MS-B86bl run on Ti5IrGa2 in I4/mmm finished: volume per atom = 15.6 Å^3/atom
PBEsol run on Mg2CdHgTe4 in No. 82, -3% biaxial strain in the (001) plane finished: electron effective mass m* = 0.11 mₑ
HISS run on Zr2CoPtCu2Al2 in No. 115 finished: calculated band gap = 0.00 eV
PET-OMat-S (machine-learned potential) run on Sr2Bi2O7 in C2/m finished: bulk modulus B = 61 GPa
PET-OMat-S (machine-learned potential) run on In5N2Sb3 in No. 44 (remark: doubtful: it relaxed to a cell whose proportions differ from the given one's by over 8%) finished: lowest zone-center optical phonon frequency (negative if imaginary) = -37.66 cm^-1
MACE-MPA-0 (machine-learned potential) run on MgCdTe2 in No. 123 finished: elastic tensor component C44 = 18.71 GPa, ν_VRH = 0.298, longitudinal sound velocity vl (polycrystalline) = 3.498 km s⁻¹, S-wave velocity of the polycrystalline material = 1.878 km s⁻¹, Debye temperature from elastic constants = 205.2 K
HSE06 run on Zr2IrNi3Si4 in No. 115, +0.5% biaxial strain in the (001) plane finished: calculated band gap = 0.00 eV
r2SCAN run on W2IrRh3Al2 in Cmmm finished: enthalpy of formation = -0.65 eV per atom
LDA run on Na2BaSrB2O6 in No. 8, +2% biaxial strain in the (100) plane finished: calculated band gap = 3.47 eV
PBEsol run on Ge5Si2 in No. 160, at 1.5 GPa finished: volume per atom = 21.5 Å^3/atom
r2SCAN run on LaPdSn2 in No. 62 (remark: doubtful) finished: DOS within ~0.4 eV of EF = 0.435 states/eV per atom
HSE06 run on Ti8SnGeN4O2 in Imm2 finished: calculated band gap = 0.00 eV
r2SCAN run on NaZrPO5 in C2/c, +2.4% biaxial strain in the (001) plane (remark: doubtful) finished: electron effective mass m* = 1.55 mₑ
r2SCAN run on CrTi2HfN4 in No. 160, at 6 GPa finished: net magnetization = 0.29 Bohr magnetons per atom
r2SCAN run on SrMgCoGa2 in No. 123, no spin (remark: doubtful: the average over energy may be far from the value at the Fermi level itself, and can even change the other way) finished: DOS within ~0.4 eV of EF = 0.563 states/eV per atom
r2SCAN run on TiMoNiAl5 in No. 25 finished: reflectance at 589 nm = 46.29 %, refractive index at a wavelength of 589 nm = 3.261, absorption index k at 589 nm = 2.476, refractive index at a wavelength of 193 nm = 1.706, absorption index k at 193 nm = 3.079
PBEsol run on Hf4Si2CP in P-3m1 finished: volume per atom = 16.5 Å^3/atom
PBEsol run on BaAg2MnO4 in I222 finished: enthalpy of formation = -1.33 eV per atom
r2SCAN run on Cu3AsS4 in No. 215 finished: lattice parameter along the a axis = 5.258 Å, density = 4.498 g/cm^3, mean nearest-neighbour (NN) spacing = 2.273 Å, shortest center-to-vertex distance in the S coordination polyhedron = 2.270 Å, first-shell S bond distance (max.) = 2.297 Å; vs lab value: Cu3AsS4 (enargite, Pmn21): density = 4.4 g/cm³ (X-ray cell)
LDA run on NiRhF6 in No. 147 (remark: doubtful: it includes the strain energy of another functional's geometry) finished: relative energy vs. R-3 ordering = 11.52 meV atom⁻¹
PET-OMat-S+D3(BJ) (machine-learned potential) run on cesium uranyl tetrachloride in No. 12, +4.5% biaxial strain in the (010) plane finished: volume per atom = 31.0 Å^3/atom; vs lab value: unstrained Cs2UO2Cl4 (C2/m): volume = 29.24 Å³/atom (diffraction)
r2SCAN run on NaAg2AlCl6 in No. 225 finished: electron effective mass m* = 0.41 mₑ
HSE06 run on GaSiP in R3m finished: enthalpy of formation = -0.32 eV per atom
HSE06 run on K2PdO2 in No. 36 finished: calculated min. direct gap = 3.406 eV, median energy of optical transitions = 7.646 eV
PBEsol run on CdZn3Se3Te in No. 46 finished: enthalpy of formation = -0.55 eV per atom
HSE06+D3 run on C51H33Cl3O4S4 in No. 1 finished: electron effective mass m* = 5.26 mₑ
PBEsol run on wadsleyite (magnesium orthosilicate) finished: median energy of optical transitions = 12.05 eV
HSE06 run on Cd3Zn3Se5Te in No. 156, +1.6% biaxial strain in the (0001) plane, other dimensions held (remark: doubtful: two programs disagree under PBEsol) finished: hole effective mass (harmonic mean over directions) = 0.341 mₑ
PET-OMAD-S (machine-learned potential) run on Mo4AuGeC2 in No. 187, -2.4% uniaxial strain along [11-20], other dimensions held finished: elastic strain energy = 7.937 meV atom⁻¹, σ_uniaxial (tensile > 0) = -7.980 GPa
r2SCAN run on Hf2Ge in No. 140, +1.6% biaxial strain in the (110) plane finished: elastic strain energy = 8.580 meV atom⁻¹, average in-plane stress (tensile positive) = 4.344 GPa
HSE06 run on Cu4AlGa2BS8 in No. 5, -0.5% biaxial strain in the (001) plane finished: volume per atom = 17.5 Å^3/atom
HSE06+D3 run on C8H10ClNO in No. 2 finished: density = 1.446 g/cm^3, mean nearest-neighbour (NN) spacing = 1.165 Å, lattice parameter along the a axis = 5.106 Å, unit-cell parameter b = 8.930 Å, c = 9.287 Å, average of the 2 shortest interatomic distances from the Cl site = 2.069 Å